Calculated properties

| Compound | Space group | System | expt. | Method | Remark | Result |
|---|---|---|---|---|---|---|
| ordered Ge0.5Si0.5O2 | #65 | - | - | DFT (PBE) | - | bulk modulus 237 GPa |
| BiAsSeTe2 | - | sheet | - | DFT-LDA | doubtful: it includes the strain energy of another functional's geometry | enthalpy of formation -0.10 eV atom⁻¹ |
| Fe2CoNi | #187 | biaxial ε_∥ = -1%, (11-20) plane | - | PET-OMat-S (machine-learned potential) | - | strain energy per atom 2.803 meV per atom; average in-plane stress (tensile positive) -4.432 GPa |
| Nb4AlTe8 | #216 | biaxial ε_∥ = -1.5%, (111) plane | - | DFT (PBEsol) | - | V/N 25.8 Å³ per atom |
| Ba2ZrSnO6 | Fm-3m | +2% biaxial strain in the (001) plane, other dimensions held | unstrained BaZr0.5Sn0.5O3 (alloy, Pm-3m): band gap = 4.2 eV (UV-vis diffuse reflectance at room temperature) | HSE06@PBE | - | theoretical minimum direct band gap 5.102 eV |
| ordered Si0.5Ge0.4Sn0.1 | #160 | biaxial ε_∥ = -1.6%, (0001) plane | - | DFT (PBE) | - | lattice parameter along the a axis 3.954 angstrom; lattice parameter c 49.84 angstrom; calculated density 4.057 g/cm³; average nearest-neighbour interatomic distance 2.420 angstrom; minimum first-shell distance around Si 2.365 angstrom; largest Si–ligand distance in the first coordination shell 2.427 angstrom |
| ordered GaSb0.25As0.75 | #215 | - | - | r2SCAN meta-GGA | - | V/N 24.2 Å³ per atom |
| HfZrNbGeO8 | #82 | - | - | MACE-MPA-0 (machine-learned potential) | - | V/N 11.0 Å³ per atom |
| Rb2CdSeSO6 | R-3m | - | - | LAK | doubtful: it includes the strain energy of another functional's geometry | enthalpy of formation -1.65 eV atom⁻¹ |
| ordered Ta0.5Nb2.5CN2 | #12 | biaxial ε_∥ = -0.8%, (010) plane | - | PET-OMAD-S (machine-learned potential) | - | V/N 10.6 Å³ per atom |
| VTa2NbO8 | #35 | - | - | DFT (PBEsol) | - | enthalpy of formation -2.65 eV atom⁻¹ |
| ordered In0.5Ga0.25Al0.25P0.5As0.5 | #6 | Pm ordering, 62% unlike pairs | - | HSE06@PBE | - | theoretical band gap 1.14 eV |
| cuprite cuprous oxide | - | - | volume = 12.97 Å³/atom (diffraction) | PBE+U | - | V/N 13.6 Å³ per atom |
| Hf2TiS6 | #164 | - | - | r2SCAN meta-GGA | - | harmonic mean of the directional hole effective masses 0.564 m_0 |
| PbHg3Zn2S6 | #156 | - | - | GLLB-SC | - | electron effective mass m* 0.15 m_0 |
| In6Al2P7As | P3m1 | - | - | DFT (PBEsol) | - | harmonic mean of the directional hole effective masses 0.212 m_0 |